Simulation summary

Crystal  Symmetry  System  experiment  Functional  Remark  ΔE_f [eV/atom]
YScB2N4  Cm, No. 8  -  -  SevenNet-0 (machine-learned potential)  -  -1.06
cerium hexaboride (CeB6)  Pm-3m, No. 221  -  formation enthalpy = -81 kcal/mol (298 K)  DFT-PBEsol  -  -0.50
TaNbSi2C4  P3m1, No. 156  P3m1-ordered, unlike-pair fraction 20%  -  DFT (r2SCAN)  doubtful: it includes the strain energy of another functional's geometry  -0.09
BiSb3Se3Te3  Cm  -  -  PBE+D3(BJ)  -  -0.16
SrSc2TiO6  R3, No. 146  -  -  MACE-MPA-0 (machine-learned potential)  -  -3.40
RhCo  P-6m2, No. 187  -  -  rev-vdW-DF2  -  0.07
FeTeSe  Pmn21, No. 31  -  -  AM05  doubtful: it includes the strain energy of another functional's geometry  -0.28
Ca4CI4  I4/mmm  -  -  DFT (r2SCAN)  doubtful: it includes the strain energy of another functional's geometry  -1.18
α-Si3N4  P31c  -  formation enthalpy = -828.7 kJ/mol, or -1.227 eV/atom (powder, 298.15 K, fluorine combustion calorimetry)  DFT (r2SCAN)  doubtful: it includes the strain energy of another functional's geometry  -1.32
SnGeSeTe  Amm2, No. 38  -  -  DFT-PBEsol  -  -0.24
MgRuO3  C2/c  -  -  DFT-PBE  -  -1.56
VNbO4  Cmmm, No. 65  -  -  DFT (LDA)  -  -3.03